* PbCu2O2 in C2/c, No. 15, temperature: 300, mass of: Pb, mass: 137.3: Boltzmann equation in r²SCAN+U, with Pb's mass set to 137.3 κl,avg (300 K, BTE, r2SCAN+U, mass of one element modified) 2.90 W/mK, largest eigenvalue of the κl tensor at 300 K (Peierls–Boltzmann equation, r2SCAN+U, mass of one species rescaled) 3.65 W/mK, smallest principal value of the lattice thermal conductivity tensor at 300 K from the Boltzmann transport equation with r²SCAN+U and a modified mass for one element 2.46 W/mK, r²SCAN+U Boltzmann-transport phonon thermal conductivity anisotropy factor (maximum/minimum) at 300 K with one element's atomic mass altered 1.48, average isotopically pure lattice thermal conductivity at 300 K (BTE, r2SCAN+U, atomic mass of one element modified) 2.92 W/mK, average frequency-normalised phonon broadening at 300 K from Boltzmann transport in r2SCAN+U with a modified mass for one element 2.22 %
* NiAs2O6 in P-31m: r²SCAN+U shear modulus G 96 GPa, elastic modulus 244 GPa
* CsLaCuTe3 in Cmcm, No. 63: optB86b-vdW net magnetic moment μ 0.00 μB per atom
* layered LiCoO2, temperature: 300: Boltzmann equation in PET-MAD, on a structure that the potential relaxed and DFT didn't off-diagonal fraction κOD/κL at 300 K (phonon Boltzmann transport, MLFF) 1.00 %, τ_4ph⁻¹/τ_tot⁻¹ for heat-carrying phonons at T = 300 K (machine-learned potential, Boltzmann equation) 16.0 %, phonon mean free path at which the normalized cumulative κL reaches 0.5 (BTE with an MLFF, T = 300 K) 21.8 nm, 300 K lattice thermal conductivity (LTC) along a from the Peierls–Boltzmann equation using a machine-learned potential 31.54 W/mK, lattice thermal conductivity κb at 300 K from BTE calculations with an ML potential 31.54 W/mK, lattice contribution to the c-axis thermal conductivity at 300 K from Boltzmann transport theory with a machine learning potential (MLP) 6.81 W/mK; vs measured: thermal conductivity = 4 W/(m K) (polycrystal, 280 K, steady-state)
* GeB5As4 in I-4, No. 82: r²SCAN volume 13.7 A^3/atom
* Ba3BN3 in P212121, No. 19: r²SCAN E_form -0.98 eV/atom
* In3GaS4 in R3m, No. 160: r²SCAN+rVV10 E_form -0.70 eV/atom
* Na2MgNb4O8 in P2/m: r²SCAN E_form -2.59 eV/atom
* OsIr7Al8 in Pm-3m, No. 221, (1 1 0) face: GGA-PBEsol surface formation energy 2.37 J/m²
* CaSnWO6 in P312, No. 149: HSE calculated band gap 4.08 eV
* Mo2Al3B2 in Cmmm, spin-orbit: if heavy: phonons alone in r²SCAN, at 300 K ρph(300 K) from r2SCAN with any SOC correction 17.52 μΩ-cm, electron λ_mfp (300 K, r2SCAN, any SOC correction applied) 7.5 nm
* CdIn3AsSe4 in P1, No. 1: r²SCAN+rVV10 static εr 11.0